Simulation summary

formula  space group  theory  remark  result  expt.
Ti3AlC2  P63/mmc  OFR2  -  orientation-averaged shear modulus G 135 GPa; orientation-averaged Young's modulus 320 GPa; isotropic Poisson ratio ν 0.182; elastic stiffness coefficient c11 374 GPa; elastic stiffness coefficient c12 80.1 GPa; elastic stiffness coefficient c13 73.5 GPa  shear modulus = 124 GPa, Young's modulus = 297 GPa, Poisson's ratio = 0.2
FeGe(OH)6  P1, triclinic  HSE06+D3  D3 may have made this false  orientation-averaged shear modulus G 55.5 GPa; orientation-averaged Young's modulus 138 GPa; isotropic Poisson ratio ν 0.242  -
CeCu2Si2  I4/mmm, tetragonal  revPBE  -  orientation-averaged shear modulus G 71.9 GPa; orientation-averaged Young's modulus 176 GPa; isotropic Poisson ratio ν 0.226; elastic stiffness coefficient c11 198 GPa; elastic stiffness coefficient c12 45.4 GPa; elastic stiffness coefficient c13 74.6 GPa  -
iron aluminate  Fd-3m, cubic  PBE+U  -  orientation-averaged shear modulus G 80.9 GPa; orientation-averaged Young's modulus 212 GPa; isotropic Poisson ratio ν 0.308  shear modulus = 84 GPa (hercynite spinel), Poisson's ratio = 0.324 (spinel, 298 K, Hill average from single-crystal constants, ultrasonic pulse)
cubic perovskite potassium nickel trifluoride  -  r²SCAN+D4  -  orientation-averaged shear modulus G 46.3 GPa; orientation-averaged Young's modulus 118 GPa; isotropic Poisson ratio ν 0.275; elastic stiffness coefficient c11 168 GPa; elastic stiffness coefficient c12 47.0 GPa; elastic stiffness coefficient c13 47.0 GPa  shear modulus = 45.6 GPa (perovskite, 298 K, Hill average of measured single-crystal constants, ultrasonic pulse), Poisson's ratio = 0.273 (perovskite, 298 K, Hill average of measured single-crystal constants, ultrasonic pulse)
zircon dysprosium vanadate  -  SCAN  -  orientation-averaged shear modulus G 53.3 GPa; orientation-averaged Young's modulus 143 GPa; isotropic Poisson ratio ν 0.340; elastic stiffness coefficient c11 264 GPa; elastic stiffness coefficient c12 55.8 GPa; elastic stiffness coefficient c13 97.5 GPa  C11 = 242 GPa (tetragonal I4_1/amd, 298 K, Brillouin scattering), C12 = 50 GPa
BeTe  F-43m  r²SCAN  -  orientation-averaged shear modulus G 42.7 GPa; orientation-averaged Young's modulus 103 GPa; isotropic Poisson ratio ν 0.210; elastic stiffness coefficient c11 101 GPa; elastic stiffness coefficient c12 38.3 GPa; elastic stiffness coefficient c13 38.3 GPa  BeTe (F-43m): C11 = 89 GPa (film, Raman frequencies of folded acoustic phonons)
spinel-type potassium tetracyanozincate  -  PBE+D3  -  orientation-averaged shear modulus G 4.03 GPa; orientation-averaged Young's modulus 11.2 GPa; isotropic Poisson ratio ν 0.392; elastic stiffness coefficient c11 25.2 GPa; elastic stiffness coefficient c12 13.5 GPa; elastic stiffness coefficient c13 13.5 GPa  -